Simulation summary

GaCrO3 (No. 161); MACE-MPA-0 (machine-learned potential) (remark: without LO-TO splitting); highest Γ-point phonon frequency: 696 cm^-1
TaTiS2Se2 (No. 12); PBE+D3(BJ); cell volume per atom: 19.7 Å³/atom
PrCoB3C (Pbam); DFT (PBE); cell volume per atom: 10.2 Å³/atom
Ca2Hg2CSe (P-6); DFT (PBE); cell volume per atom: 22.5 Å³/atom
LaAlO3 (lanthanum aluminate) (No. 156); WC (remark: doubtful: it relaxed to a cell whose proportions differ from the given one's by over 8%); cell volume per atom: 12.9 Å³/atom; vs experiment: LaAlO3 (Pm-3m): volume 11.08 Å³/atom (diffraction)
IrNi3Si4 (No. 6); DFT (r2SCAN); cell volume per atom: 12.6 Å³/atom
Mg2ZnO3 (No. 156), P3m1-type order, 33% pairs of dissimilar atoms; rigid-ion Morse (force field); cell volume per atom: 11.9 Å³/atom
VWO4 (No. 65); DFT (PBEsol) (remark: not the ground state); E_form: -2.24 eV/atom
Hg6SeS2Te3 (No. 157); DFT (PBEsol); frequency of the lowest Γ-point optical mode (negative values denote imaginary frequencies): 16.50 cm^-1
cubic BaSnO3 (Pm-3m); CHGNet 0.3.0 (machine-learned potential); shear modulus (VRH average): 53.77 GPa; Young's modulus (Voigt–Reuss–Hill average): 140.2 GPa; C11: 209.4 GPa; C12: 74.24 GPa; C44: 46.13 GPa; Poisson's ratio (Hill): 0.304; vs experiment: shear modulus 99.9 GPa (ceramic, 298 K, 95% dense), Young's modulus 244 GPa (cubic, ceramic, 298 K, about 95% dense), Poisson's ratio 0.22 (ceramic, 298 K, 95% dense, derived from measured E and G)
Ni4Ag5Sn3 (No. 156); SevenNet-0 (machine-learned potential) (remark: without LO-TO splitting); highest Γ-point phonon frequency: 186 cm^-1
InGa5P3As3 (No. 6), under uniaxial strain of +3% in the [001] direction; DFT (PBEsol); longest center-to-vertex distance in the Ga coordination polyhedron: 2.485 angstrom; strain averaged over the two transverse directions: -0.758 %
Al2BN3 (No. 186), under 12 GPa pressure; HSE06@PBE; calculated min. direct gap: 6.500 eV
CoNiSi2 (No. 31), +2% biaxial strain parallel to (001); DFT (PBEsol); cell parameter a: 3.185 angstrom; unit cell dimension b: 5.283 angstrom; unit-cell parameter c: 5.630 angstrom; ρ: 6.092 g/cm^3; ⟨dNN⟩: 2.270 angstrom; minimum first-shell distance around Co: 2.283 angstrom
Ga4Al3As6P (I-4m2); GFN1-xTB (tight binding); frequency of the lowest Γ-point optical mode (negative values denote imaginary frequencies): 41.16 cm^-1
Ag3Sb (No. 59), +2% biaxial strain parallel to (010); WC; calculated band gap: 0.00 eV; vs experiment: unstrained Ag3Sb (phase not stated): band gap 0 eV (metallic, no gap)
Ge3SiC2 (P3m1); DFT (PBEsol); mean density of states in a window of roughly ±0.2 eV centred on EF: 0.252 states/eV per atom
Fe (iron) (No. 139), +2.4% biaxial strain parallel to (001); DFT (PBEsol); net magnetization: 0.00 μ_B/atom; vs experiment: Fe (bct, I4/mmm): saturation moment per atom 2.2 μB (40 K, 0.8 nm film on MgO(001), Au capped, polarised neutron reflection)
PdPt3GeSi3 (Pm); LAK (remark: doubtful: it includes the strain energy of another functional's geometry); E_form: -0.50 eV/atom
ScSb3Te6 (No. 160); PBE+D3(BJ); ρ: 6.344 g/cm^3; ⟨dNN⟩: 2.974 angstrom; cell parameter a: 4.215 angstrom; unit-cell parameter c: 60.00 angstrom; Sc-site bond length averaged over the 6 nearest neighbours: 2.939 angstrom
Cs2Ge2Br3I3 (No. 47), under 1 GPa pressure; DFT (PBE); cell parameter a: 5.536 angstrom; unit cell dimension b: 5.781 angstrom; unit-cell parameter c: 11.84 angstrom; ρ: 4.520 g/cm^3; ⟨dNN⟩: 3.067 angstrom; minimum first-shell distance around Br: 2.768 angstrom
YSe (Fm-3m), on the lattice of YS; DFT (PBEsol); mean density of states in a window of roughly ±0.2 eV centred on EF: 0.419 states/eV per atom; average band velocity magnitude at EF: 9.704 10⁵ m/s; shear modulus (VRH average): 48.99 GPa; Young's modulus (Voigt–Reuss–Hill average): 132.2 GPa; C11: 370.1 GPa; C12: 33.99 GPa
Ga2Al2N3As (Pm); PET-OMat-S (machine-learned potential); E_form: -0.53 eV/atom
TaSe2 (tantalum diselenide), nanosheet, uniaxial ε = -1.5% along the shortest lattice translation; DFT (LDA); mean density of states in a window of roughly ±0.2 eV centred on EF: 0.795 states/eV per atom; strain energy Es: 2.486 meV atom⁻¹; σ2D (uniaxial, tensile positive): -1.502 N/m